Simulation summary

With PBE, we obtain for zinc blende indium(III) antimonide (space group F-43m) a unit-cell edge length a of 6.638 Å, a density of 5.372 g/cm^3, an average distance from each atom to its closest neighbor of 2.874 Å and an average nearest-neighbor distance around In (CN = 4) of 2.874 Å. In experiments on it, a = 6.479 Å (298 K) and the density is 5.7751 g/cm³ (zincblende, 300 K).
With PBEsol, we obtain for the (11-20) trigonal C3 Ge1 Si3 Sn1 surface (space group P3m1) (6.7 Å thick film) a vacuum work function of 4.55 eV.
Calculations on the (0001) trigonal Mo2 W1 surface (space group P-3m1) (5.4 Å thick film) with r2SCAN yield a surface formation energy of 3.37 J/m2.
Calculations on a neutral O interstitial in Sb4Se3Te3 (space group P1) (30-atom cell, from the pure elements) with r²SCAN+D4 (remark: doubtful: it includes the strain energy of another functional's geometry) yield a formation energy of -1.08 eV.
Calculations on a nanosheet of Nb3 S2 Se6 Sn1 with PBEsol yield a heat of formation of -0.66 eV atom⁻¹.
Calculations on the (110) face of cubic W (tungsten) (space group Im-3m) (9.0 Å thick film) with revPBE yield a surface formation energy of 3.32 J/m2. Experimentally, W (Im-3m) has a mean surface energy of 2.9 J/m² (crystal-vapor).
Calculations on a neutral native S interstitial in monoclinic Cd3 Hg2 S4 Se1 (space group Cm) (30 atoms per supercell, pure elements as reference) with PBE yield a formation energy of 1.35 eV.
Calculations on a sheet of HfTaSe4 (space group C2/m) (3 layers) with LDA yield an energy of cleavage of 0.35 J/m2.
Calculations on the (010) surface of InAlGa2P4 (space group Cm) (4.0 Å film) with HSE06@PBE yield a calculated Eg (direct) of 2.881 eV.
With PBEsol, we obtain for the (100) surface of Ru2Si (space group Pnma) (5.2 Å film) a N(E) within ~0.2 eV of EF of 1.058 states/eV per atom.
Calculations on hexagonal NbC (niobium(IV) carbide) (space group P-6m2) with r2SCAN yield a mean atomic volume of 11.6 Å3/atom. Measurements on NbC (Fm-3m) find a volume of 11.16 Å³/atom (diffraction).
Calculations on the (10-10) trigonal S1 Sn3 Te2 surface (space group P-3m1) (7.5 Å thick film) with LDA yield an IP of 5.15 eV.
With PBEsol, we obtain for the (100) tetragonal Hf1 O8 Si2 Th1 surface (space group I-4m2) (3.4 Å thick film) an electron affinity χ of 3.27 eV.
With PBE, we obtain for a substitutional Ag impurity at the Pt site (site 3 of 4) in monoclinic Ge1 Pt4 Si3 (space group Pm) (site fraction 1/16) (remark: doubtful: it includes the strain energy of another functional's geometry) a substitution energy E_sub of 1.90 eV.
With PBE, we obtain for a substitutional Ce impurity at the In site (site 3 of 3) in rhombohedral Ga1 In3 O6 (space group R3) (16.7% Ce substitution) (remark: doubtful: the moment doesn't fit the electron count, so bands are partly filled on this k-mesh) a net μ_spin per cell of 0.559 μB and a largest single-site spin moment (m_max) of 0.576 μB.
With SevenNet-0+D3(BJ) (machine-learned potential), we obtain for the (001) surface of ZrOS (space group P213) (8.5 Å film) a surface formation energy of 1.63 J/m2.
Calculations on a substitutional N impurity at the C site (site 2 of 3) in rhombohedral C5 Hf2 Ta3 (space group R-3m) (6.67% N substitution) with r²SCAN+SOC yield a N(E) within ~0.4 eV of EF of 0.239 states/eV per atom.
With PBE, we obtain for the (0001) surface of 4H-Ag (space group P63/mmc) (11.9 Å film) a N(E) within ~0.2 eV of EF of 0.287 states/eV per atom.
With PBE+D3(BJ), we obtain for the (110) rock salt magnesium sulphide surface (space group Fm-3m) (9.2 Å thick film) (remark: doubtful: it includes the strain energy of another functional's geometry) a surface formation energy of 1.40 J/m2.
Calculations on a neutral vacancy on the Sb sublattice in trigonal PbSb2O6 (lead metaantimonate) (space group P-31m) (27 atoms per supercell, pure elements as reference) with PBE yield a formation energy of 11.72 eV.
Calculations on the (100) face of tetragonal Mn2Sb (dimanganese antimonide) (space group P4/nmm) (3.9 Å thick film) with PBEsol (remark: not the ground state) yield a surface formation energy of 1.30 J/m2.
Calculations on monoclinic Cd9 Hg1 S12 Zn2 (space group Cm) with LDA yield a hole effective mass (harmonic mean over directions) of 0.283 m0.
Calculations on the (11-20) face of rhombohedral NaBiS2 (sodium bismuth sulfide) (space group R-3m) (8.1 Å thick film) with HSE06 yield a calculated band gap of 2.59 eV. As measured, NaBiS2 (alloy, Fm-3m) has a band gap of 1.4 eV (nanostructure, optical absorption).
Calculations on the (11-20) rhombohedral Ge2 Si1 Sn1 surface (space group R3m) (film thickness: 8.4 Å, termination: H) with LAK (remark: doubtful: it includes the strain energy of another functional's geometry) yield a surface energy referenced to the bulk and molecular H2 of 0.134 J/m2.